V3FePt12 (P4/mmm) by r2SCAN meta-GGA -> average volume per atom 14.8 Å^3/atom
monoclinic Cu2 K1 Mg2 O12 V3 (C2/c) by r2SCAN+U -> average volume per atom 12.3 Å^3/atom; vs expt.: volume = 12.31 Å³/atom (diffraction)
ScCr2Al4 (I4/mmm) by r2SCAN meta-GGA -> average volume per atom 16.1 Å^3/atom
tetragonal Au2 Mg3 Pb1 (P4/mmm) by r2SCAN meta-GGA -> average volume per atom 20.2 Å^3/atom
triclinic cobalt(II) pyroarsenate (P1) by r2SCAN+U -> average volume per atom 11.9 Å^3/atom; vs expt.: Co2As2O7 (P-1): volume = 11.81 Å³/atom (295 K, diffraction)
tetragonal Mg2 Pd1 (I4/mcm) by r2SCAN meta-GGA -> average volume per atom 18.8 Å^3/atom
PuI2Br6 (C2/c) by r2SCAN+rVV10 -> average volume per atom 38.1 Å^3/atom
trigonal I1 O6 Ra1 Tl1 (P312) by r2SCAN meta-GGA -> average volume per atom 17.4 Å^3/atom
monoclinic Mo5 Zr1 (C2/m) by r2SCAN meta-GGA -> average volume per atom 16.5 Å^3/atom
orthorhombic Cu2 K1 Nb1 S4 (Ama2) by r2SCAN meta-GGA -> average volume per atom 23.6 Å^3/atom
monoclinic F6 Ir1 Na1 (C2/m) by r2SCAN meta-GGA -> average volume per atom 16.0 Å^3/atom
monoclinic Au6 Pd2 Zr1 (C2/m) by r2SCAN meta-GGA -> average volume per atom 17.2 Å^3/atom
orthorhombic Al2 Sc1 Zr3 (Pnma) by r2SCAN meta-GGA -> average volume per atom 20.9 Å^3/atom
monoclinic Ag2 Ga4 Sr3 (C2/m) by r2SCAN meta-GGA -> average volume per atom 25.4 Å^3/atom
orthorhombic F5 K2 Ti1 (Pnma) by r2SCAN+U -> average volume per atom 15.2 Å^3/atom
tetragonal La1 O4 Pt2 (I4_1/a) by r2SCAN meta-GGA -> average volume per atom 13.2 Å^3/atom